DFT results

Compound, Space group, Case, Theory, Remark, Result, expt.
ordered Sn0.125Ge0.875, "Pmm2, No. 25", "neutral Ge_Sn defect, Sn-rich environment, 32 atoms per supercell", LDA, doubtful: it includes the strain energy of another functional's geometry, formation energy E_f 0.1 eV, -
RuNiAl2, Fm-3m, "Si substituting for Al, 1 in 16", GGA-PBEsol, -, a 5.832 angstrom; average bond length at the dopant site (8 nearest neighbors) 2.476 angstrom; atomic volume change ΔΩ/Ω0 -0.406 %, -
C, Fd-3m, -, PBE0, -, calculated bandgap energy 6.3 eV, "band gap = 5.48 eV (diamond, 0 K)"
M'-yttrium tantalate, -, "(010) facet, 11.1-Å-thick slab", HSE06@PBE, -, calculated bandgap energy 6.1 eV, "YTaO4 (P2/c): optical gap = 5.1 eV (at an unstated temperature, from absorption and luminescence, on a powder)"
Ge2Sb2Se5, "Cm, No. 8", -, LDA, -, "a 12.52 angstrom; b-axis lattice constant 5.605 angstrom; unit-cell edge length c 8.848 angstrom; crystal density 5.883 g/cm³; average nearest-neighbour interatomic distance 2.666 angstrom; ∠(a, c) of the conventional cell 134.5 deg", -
CsCl-type RuTi, -, -, MACE-MPA-0 (machine-learned potential), -, ΔHf -0.8 eV per atom, formation enthalpy = -154 kJ/mol (by calorimetry)
alpha-gallium orthophosphate, -, -, GGA-PBEsol, -, effective mass of electrons 0.50 m_0, -
ZrTi2N3 (zirconium titanium nitride), "P-3m1, No. 164", "(10-10) facet, 8.0-Å-thick slab", GGA-PBEsol, -, surface energy σ 2.9 J/m^2, -
ordered Mg0.75Zn0.25O, "Pm-3m, No. 221", -, rigid-ion Morse (force field), -, highest zone-center phonon frequency of the computed cell 654.4 1/cm; ZnO–MgO mixing energy (Fm-3m endmembers as reference) 2.529 meV/atom, -
sphalerite-type cadmium telluride, -, -, HSE06, -, calculated widest band gap in the vicinity of the Fermi level 1.619 eV; calculated electronic gap between occupied and empty levels 1.619 eV, "band gap = 1.47 eV (zinc blende, 298 K)"
Mn-Ni-Al compound MnNiAl2, "P4/mmm, No. 123", "(110) facet, 7.9-Å-thick slab", GGA-PBE, -, surface energy σ 1.8 J/m^2, -
α-titanium, "P6_3/mmc, No. 194", "(0001) facet, 13.9-Å-thick slab", GGA-PBEsol, -, DOS near EF (about ±0.2 eV) 1.498 states/eV per atom, -